formula & space group & case & method & volume [Å³/atom] & experiment \\
\hline
C15 TaV$_{2}$ & Fd$\bar{3}$m & -2% uniaxial strain along [110] & HSE06 & 14.7 & unstrained TaV2 (Fd-3m): volume = 15.29 Å³/atom (diffraction) \\
Cu3Au-type Ir$_{3}$Ta & - & at 6 GPa & PBEsol & 14.4 & Ir3Ta (Pm-3m) at ambient pressure: volume = 14.70 Å³/atom (diffraction) \\
monoclinic Ag$_{4}$GeS$_{6}$Si & Cm & - & r2SCAN & 21.7 & - \\
antiperovskite AuCa$_{3}$N & - & -2.4% uniaxial strain along [001] & PET-MAD-S 1.6 (machine-learned potential) & 21.9 & unstrained AuCa3N (Pm-3m): volume = 22.42 Å³/atom (diffraction) \\
davemaoite (CaO$_{3}$Si) & Pm$\bar{3}$m & +3% biaxial strain in the (110) plane & B1WC & 9.4 & unstrained CaO3Si (P-1): volume = 13.23 Å³/atom (diffraction) \\
orthorhombic PtV$_{5}$ & Cmmm & - & vdW-DF3-opt1 & 13.3 & - \\
Ba2Ni3 & P-3m1 & - & r2SCAN & 27.8 & - \\
Rb3KI4 & Cmmm & - & HSE06 & 50.2 & - \\